According to r2SCAN+rVV10, La3RuBi (Pnma, No. 62) has a V/N of 30.9 Å3/atom. According to r²SCAN, Mg3Rh2Si (Fd-3m, No. 227) has a V/N of 16.1 Å3/atom. According to r²SCAN, Sr3Ir2Ge4 (C2/m, No. 12) has a V/N of 24.4 Å3/atom. According to r²SCAN, CsKC4N6 (C2/c) has a V/N of 18.6 Å3/atom. According to r2SCAN+rVV10, Rb2SrPbCl6 (P21/c, No. 14) has a V/N of 32.5 Å3/atom. According to r²SCAN, NiIrAs6 (C2/m, No. 12) has a V/N of 18.8 Å3/atom. According to r²SCAN, AgNpTiO6 (P-31c, No. 163) has a V/N of 13.4 Å3/atom. According to r2SCAN+rVV10, K2ZrI6 (R-3, No. 148) has a V/N of 41.0 Å3/atom. According to r2SCAN+rVV10, C9H11N3O2 (Cc, No. 9) has a V/N of 9.0 Å3/atom. According to r²SCAN, HfZrFeSi2 (C2/m, No. 12) has a V/N of 16.0 Å3/atom. According to r²SCAN, La2Ni3RhGa4 (P-4m2, No. 115) has a V/N of 17.6 Å3/atom. Measurements on La5C2Br9 (Pnma) find a volume of 28.99 Å³/atom (293 K, diffraction). At the r2SCAN+rVV10 level, La5C2Br9 (Pnma, No. 62) shows a V/N of 28.9 Å3/atom. At the r²SCAN level, BaRh2AsP (I4mm) shows a V/N of 20.6 Å3/atom. According to r2SCAN+rVV10, Rb3Ce2AcSe6 (C2/m, No. 12) has a V/N of 33.9 Å3/atom. According to r²SCAN, LaCuPF (P4/nmm, No. 129) has a V/N of 16.5 Å3/atom. Experimentally, C18H16Cl2N4O2S2 (P-1) has a volume of 11.07 Å³/atom (300 K, diffraction). At the r2SCAN+rVV10 level, C18H16Cl2N4O2S2 (P-1) shows a V/N of 10.4 Å3/atom. According to r2SCAN+rVV10, RbV5Te8 (C2/m) has a V/N of 26.7 Å3/atom. According to r²SCAN, V3Zn2C (P4132, No. 213) has a V/N of 11.9 Å3/atom. At the r2SCAN+rVV10 level, Cs3YTh2Se6 (C2/m, No. 12) shows a V/N of 32.8 Å3/atom. At the r²SCAN level, Ca2As3 (P2/c, No. 13) shows a V/N of 24.1 Å3/atom. According to r2SCAN+rVV10, NiIrSe4 (P2/m, No. 10) has a V/N of 19.0 Å3/atom. At the r²SCAN level, AgBi2F8 (C2/m, No. 12) shows a V/N of 13.4 Å3/atom. According to r2SCAN+rVV10, PuHCl2 (R3m) has a V/N of 20.9 Å3/atom. According to r²SCAN, CrCu3Au12 (P4/mmm, No. 123) has a V/N of 16.4 Å3/atom. According to r²SCAN, YCu2Ga3 (C2/m, No. 12) has a V/N of 16.6 Å3/atom. At the r²SCAN level, Ni8BAs2 (C2/m, No. 12) shows a V/N of 10.8 Å3/atom. According to r²SCAN, Mg2CoSn2 (C2/c, No. 15) has a V/N of 21.8 Å3/atom. At the r²SCAN level, KClF (I4/mmm) shows a V/N of 21.8 Å3/atom. At the r2SCAN+rVV10 level, BaCa2SnBr8 (P2/m) shows a V/N of 35.2 Å3/atom. According to r²SCAN, Sc4CBiSb (Cmcm, No. 63) has a V/N of 21.4 Å3/atom. At the r²SCAN level, Ca2PdPt3Sb4 (P-4m2, No. 115) shows a V/N of 22.7 Å3/atom. Experimentally, Cu2C3N3H3I2 (Cmc21) has a volume of 15.79 Å³/atom (150 K, diffraction). According to r²SCAN, Cu2C3N3H3I2 (Cmc21, No. 36) has a V/N of 16.0 Å3/atom.